DFT results

| crystal | space group | case | method | remark | result | expt. |
|---|---|---|---|---|---|---|
| Fe(SeO3)F | P21/c | - | r2SCAN+U, from the elastic constants | - | polycrystalline longitudinal sound velocity 5.25 km s⁻¹; v_t (polycrystal) 2.90 km s⁻¹; Θ_D (elastic) 402 K | - |
| TbCu3S3 | R-3 | - | DFT (r2SCAN) | 4f moments left out | net spin moment 0.00 Bohr magnetons per atom | - |
| MgScBO4 | Pnma | temperature: 300 | Boltzmann equation in PET-MAD, on a structure that the potential relaxed and DFT didn't | - | relative coherence contribution to the lattice thermal conductivity at 300 K (BTE, machine-learned potential) 13.23 %; fraction of the scattering of heat-carrying phonons arising from four-phonon (4ph) processes at 300 K in a Boltzmann transport calculation with a machine learning interatomic potential (MLIP) 9.0 %; phonon mean free path at 50% cumulative lattice thermal conductivity at 300 K (BTE, machine-learning potential) 11.3 nm; lattice thermal conductivity κ_a at 300 K (Boltzmann transport, ML potential) 3.78 W m-1 K-1; lattice thermal conductivity κ_b at 300 K from BTE calculations with an ML potential 7.63 W m-1 K-1; lattice thermal conductivity along the c axis at 300 K (BTE, MLIP) 4.00 W m-1 K-1 | - |
| lithium cobalt phosphate | Cc | - | r2SCAN+U | - | site magnetic moment (max.) 2.54 Bohr magnetons; μ_0M_s 0.00 T; lowest energy among non-FM spin configurations, referenced to FM -1 meV per magnetic atom | LiCoPO4 (olivine, Pnma): ordered moment = 3.35 μB (for Co); LiCoPO4 (olivine, orthorhombic, Pnma): saturation moment per atom = 0.5143 μB (along b, pulsed-field magnetization) |
| Sc2SeS2 | Immm | - | hybrid DFT (HSE06) | - | computed band-gap energy 2.07 eV | - |
| BaAuO2 | C2/m | - | hybrid DFT (HSE06) | - | computed minimum vertical gap between the valence and conduction bands 2.98 eV | - |
| YTa3N6 | P2_1/m | - | Boltzmann equation in r2SCAN | - | relative coherence contribution to the lattice thermal conductivity at 300 K (BTE, r2SCAN) 28.20 %; highest-to-lowest directional ratio of lattice thermal conductivity κ_l at 300 K obtained by solving the BTE with r2SCAN force constants 3.11; smallest principal value of the lattice thermal conductivity tensor at 300 K from the Boltzmann transport equation with r²SCAN 1.54 W m-1 K-1; mean relative spectral width of the phonon modes at 300 K from Boltzmann transport theory at the r²SCAN level 5.37 %; orientationally averaged κ_lat at 300 K from r2SCAN 2.71 W m-1 K-1 | - |
| Ti8Nb | P6/mmm | - | r2SCAN+rVV10 | - | net spin moment 0.00 Bohr magnetons per atom | - |
| LuSnSbO6 | P312 | - | r2SCAN, from the elastic constants | - | polycrystalline longitudinal sound velocity 6.09 km s⁻¹; v_t (polycrystal) 3.35 km s⁻¹; Θ_D (elastic) 473 K | - |
| BiInO4 | Cmmm | - | r2SCAN+rVV10 | - | bulk modulus B_0 162 GPa | - |
| BaAg2SiSe4 | I222 | - | DFT (r2SCAN) | - | net spin moment 0.00 Bohr magnetons per atom | - |
| Mg2HgZnSe4 | I-42m | - | r2SCAN+rVV10 | - | lattice contribution to the thermal conductivity along a at 300 K (Boltzmann transport, r2SCAN functional) 2.49 W m-1 K-1; lattice thermal conductivity along the b axis at 300 K (BTE, r2SCAN) 2.49 W m-1 K-1; κ_ph ∥ c (300 K, BTE, r2SCAN) 2.08 W m-1 K-1; thermal-conductivity-weighted median phonon mean free path at 300 K from r2SCAN BTE calculations 33.5 nm; isotopically pure average lattice thermal conductivity at 300 K (r2SCAN, BTE) 2.41 W m-1 K-1; fractional four-phonon contribution to the inverse lifetime of heat-carrying phonons at 300 K from Boltzmann transport theory at the r2SCAN level 25.3 % | - |
| Ho3GaO6 | Cmc2_1 | - | r2SCANh | 4f levels left out | computed band-gap energy 5.19 eV | - |
| HfZr5N4 | C2/m | - | DFT (r2SCAN) | - | theoretical density 7.93 g/cm^3; energy above the lowest-energy combination of other phases 52 meV/atom; cohesive energy (E_coh) 6.97 eV atom⁻¹; electronic density of states at the Fermi level N(E_F) 0.49 per eV per atom | - |
| barium nickel tungstate (111) surface | Fm-3m | - | DFT (r2SCAN) | - | surface energy 1.02 J m⁻² | - |
| PbLa2Te4 | I-42d | - | hybrid DFT (HSE06) | - | computed minimum vertical gap between the valence and conduction bands 1.79 eV | - |